{"formula": "1T-FeCl₂", "sg": "P3̄m1", "case": "-3% biaxial strain in the (0001) plane", "lab value": "unstrained FeCl2 (R-3m): saturation moment per atom 1.467 μB (single crystal, in a saturating field, 4.2 K, saturation magnetisation above the metamagnetic transition)", "xc": "rev-vdW-DF2", "magnetic moment [μB per atom]": 1.33}